DFT results

Crystal; Functional; Calculated largest energy gap near the Fermi level [eV]; Calculated occupied-unoccupied gap [eV]; experiment
bismutocolumbite (BiNbO4); HSE06; 4.384; 4.384; optical gap = 3.08 eV (at an unstated temperature, by diffuse reflectance, on a polycrystal)